DFT results

Au4CuY (R3m); PET-MAD-S 1.6 (machine-learned potential); elastic constant C44 32.38 GPa; Poisson's ratio from the Hill-averaged bulk and shear moduli 0.385; v_L (polycrystal) 3.349 km/s; transverse wave speed c_T in a polycrystalline solid 1.447 km/s; θ_D from the mean sound velocity 183.8 K
Ga5P2Sb3 (Imm2); HSE; theoretical band gap 0.84 eV; vs measured: GaP0.40Sb0.60 (alloy, zinc blende, F-43m): band gap = 1.04 eV (film, 300 K, spectroscopic ellipsometry)
HfCa4Ge3O12 (P-1); r²SCAN; wavenumber of the lowest-lying optical phonon at the Brillouin zone centre (negative if imaginary) 121.8 cm-1; one-third of the trace of the high-frequency dielectric tensor 4.035; n_avg (long-wavelength limit, mean over directions) 2.009
CoW (Pmma), (001) in-plane biaxial strain of +1.5%, no out-of-plane cell relaxation; r2SCAN+rVV10; N(E) within ~0.2 eV of E_F 0.838 states/eV per atom; average Fermi velocity 3.885 10⁵ m/s; strain energy 12.66 meV/atom; ⟨σ_∥⟩ (tension positive) 10.39 GPa